Computed values

tetragonal CoAg (P4/nmm)
functional: MACE-MPA-0 (machine-learned potential)
lowest zone-center optical phonon frequency (negative if imaginary): 74.77 1/cm

Mo3B4 (Immm), on the lattice of Cr3B4
functional: r2SCAN+rVV10
density of states within about 0.2 eV of the Fermi energy: 0.318 states/eV per atom

scheelite SrWO4 (I41/a), +3% shear strain between [001] and [100]
functional: DFT-r2SCAN
remark: doubtful
harmonic mean of the directional hole effective masses: 2.517 m₀

tetragonal TaCo4Al5 (P4/mmm), -0.5% biaxial strain in the (001) plane
functional: vdW-DF2
volume: 13.1 Å^3/atom

Li8Sn (I4/mmm)
functional: DFT-r2SCAN
enthalpy of formation: -0.19 eV atom⁻¹

Sr2SnO4 (P42/ncm), +1.2% biaxial strain in the (001) plane
functional: PET-OMAD-S (machine-learned potential)
volume: 15.0 Å^3/atom

monoclinic Cu2ZnSi2 (C2/m), -2% biaxial strain in the (001) plane
functional: DFT-r2SCAN
remark: doubtful
elastic strain energy: 4.483 meV/atom

orthorhombic Mg2FeO4 (Cmmm), spins up-up-down
functional: MS-B86bl
net magnetic moment μ: 0.10 Bohr magnetons per atom

orthorhombic Cs3RbPd2H4 (Amm2)
functional: DFT-HSE06
calculated smallest direct gap: 1.900 eV

trigonal AlB2N2Sb (P3m1)
functional: PET-MAD-S 1.6 (machine-learned potential)
stiffness matrix element C11: 150.5 GPa
stiffness matrix element C12: 190.8 GPa
stiffness matrix element C13: 87.86 GPa
stiffness matrix element C33: 392.6 GPa
stiffness matrix element C44: 93.40 GPa

SrMg2Ir4Si4 (I-42m), at 7.5 GPa
functional: MACE-MPA-0 (machine-learned potential)
volume: 17.3 Å^3/atom

rhombohedral La2NiAlO6 (R-3), spins alternating (10-11) planes
functional: DFT-PBEsol
calculated bandgap energy: 0.19 eV

tetragonal Ga2Se2Te (I41md), -0.75% biaxial strain in the (001) plane
functional: DFT-r2SCAN
volume: 28.8 Å^3/atom
measured: unstrained Ga2Se2Te (I41md): volume = 28.26 Å³/atom (diffraction)

orthorhombic CsPbBr3 (Pnma), -1% biaxial strain in the (010) plane
functional: DFT-r2SCAN
lattice parameter a: 9.752 Å
lattice parameter b: 4.650 Å
c-axis lattice parameter: 16.77 Å
crystallographic density Dx: 5.064 g/cc
average nearest-neighbor distance ⟨dNN⟩: 3.113 Å
distance from lead to the closest atom in its first coordination shell: 2.862 Å
measured: CsPbBr3 (perovskite, Pnma): a = 5.874 Å (on the paper's own axes); unstrained CsPbBr3 (orthorhombic, Pnma): density = 4.86 g/cm³

orthorhombic Zr2Fe8SiGe3 (Amm2), spins ferromagnetic
functional: DFT-r2SCAN
lattice parameter a: 3.884 Å
lattice parameter b: 10.01 Å
c-axis lattice parameter: 10.06 Å
crystallographic density Dx: 7.432 g/cc
average nearest-neighbor distance ⟨dNN⟩: 2.473 Å

tetragonal Ge8S3Se4Te (P4/mmm)
functional: DFT (LDA)
remark: doubtful: it includes the strain energy of another functional's geometry
enthalpy of formation: -0.22 eV atom⁻¹